First-principles data

With DFT-PBEsol, we obtain for HfSn (Pm-3m, #221) a mean atomic volume of 21.4 A^3/atom. Measurements on HfSn (P213) find a volume of 21.88 Å³/atom (diffraction).
With SevenNet-0 (machine-learned potential), we obtain for FeNiTe2 (P-3m1, #164) a mean atomic volume of 18.2 A^3/atom.
Calculations on Ru5NiGe3Si3 (Imm2) (+1.6% uniaxial strain along [010]) with DFT-PBEsol yield a mean atomic volume of 12.9 A^3/atom.
Calculations on Lu2CoRu5B4 (Cmmm, #65) (+1% biaxial strain in the (010) plane) with AM05 yield a mean atomic volume of 12.5 A^3/atom.
Calculations on SnSi3C2Ge2 (Pm) (at 15 GPa) with DFT-r2SCAN yield a mean atomic volume of 14.0 A^3/atom.
Calculations on willemite-II trisilicon tetranitride (+1.5% uniaxial strain along [001]) with PET-OMAD-S (machine-learned potential) yield a mean atomic volume of 9.7 A^3/atom. When unstrained Si3N4 (P63/m) is measured, the volume is 10.39 Å³/atom (200 K, diffraction).
With DFT-r2SCAN, we obtain for bcc titanium a mean atomic volume of 17.2 A^3/atom. In the lab, Ti (Im-3m) shows a volume of 17.68 Å³/atom (298 K, diffraction).
Calculations on CuSe (cupric selenide) (Cmcm, #63) (+1.5% uniaxial strain along [001]) with DFT-r2SCAN yield a mean atomic volume of 19.9 A^3/atom. When unstrained CuSe (P63/mmc) is measured, the volume is 19.31 Å³/atom (diffraction).